* orthorhombic intermetallic NbRu₃ [#25]: optB88-vdW average DOS within approximately ±0.2 eV of the Fermi level 1.113 states/eV per atom, mean magnitude of the group velocity on the Fermi surface 3.604 10⁵ m/s, total-energy difference E − E_P63/mmc 55.78 meV/atom
* L12 Mn₃Ge [#221]: LAK average DOS within approximately ±0.2 eV of the Fermi level 1.014 states/eV per atom, mean magnitude of the group velocity on the Fermi surface 3.609 10⁵ m/s, spin polarization near the Fermi level -63.93 %, largest on-site spin moment 3.905 Bohr magnetons; vs measured: ordered moment = 0.87 μB (powder, for Mn, saturation magnetisation per Mn)
* hexagonal MoP, [112̄0]–[11̄00] shear strain: +1.5%: r²SCAN average DOS within approximately ±0.2 eV of the Fermi level 0.377 states/eV per atom, mean magnitude of the group velocity on the Fermi surface 6.333 10⁵ m/s, directionally averaged bare plasma frequency 5.486 eV, (ρλ)_avg over directions 11.45 10⁻¹⁶ Ω m², strain energy 1.214 meV/atom, tangential stress 1.787 GPa
* ZrAl2 [P6/mmm], -4.5% uniaxial strain along [1-100]: SCAN average DOS within approximately ±0.2 eV of the Fermi level 0.346 states/eV per atom, mean magnitude of the group velocity on the Fermi surface 6.875 10⁵ m/s, longitudinal stress in uniaxial tension (+) or compression (−) -9.618 GPa
* tetragonal lanthanum copper phosphide (LaCuP) [#109]: r2SCAN+SOC average DOS within approximately ±0.2 eV of the Fermi level 0.628 states/eV per atom
* trigonal intermetallic MgLaNi₂Ga₂ [#164]: LDA average DOS within approximately ±0.2 eV of the Fermi level 0.635 states/eV per atom
* Pt3Pd [I4/mmm], +3% biaxial strain in the (001) plane: r2SCAN+SOC average DOS within approximately ±0.2 eV of the Fermi level 1.544 states/eV per atom, mean magnitude of the group velocity on the Fermi surface 2.688 10⁵ m/s, mean in-plane stress σ∥ (positive = tensile) 4.394 GPa
* ZnMoN2 [P63mc], +2% biaxial strain in the (10-10) plane: r²SCAN average DOS within approximately ±0.2 eV of the Fermi level 0.026 states/eV per atom, strain energy 14.91 meV/atom, mean in-plane stress σ∥ (positive = tensile) 10.94 GPa
* rhombohedral strontium calcium bromide (SrCaBr₂) [#166]: HSE06 average DOS within approximately ±0.2 eV of the Fermi level 0.398 states/eV per atom, mean magnitude of the group velocity on the Fermi surface 3.673 10⁵ m/s, GH 3.87 GPa, isotropic Young's modulus in the Voigt–Reuss–Hill (VRH) scheme 9.80 GPa, C11 19.32 GPa, C12 6.40 GPa
* tetragonal intermetallic W₅Cr [#123], with the lattice vectors of V₅Cr: AM05 average DOS within approximately ±0.2 eV of the Fermi level 0.501 states/eV per atom
* LaPt2Au [P4/mmm]: PBEsol average DOS within approximately ±0.2 eV of the Fermi level 0.339 states/eV per atom, mean magnitude of the group velocity on the Fermi surface 3.771 10⁵ m/s
* orthorhombic calcium strontium gallium silicide (CaSrGaSi) [#38]: vdW-DF average DOS within approximately ±0.2 eV of the Fermi level 0.355 states/eV per atom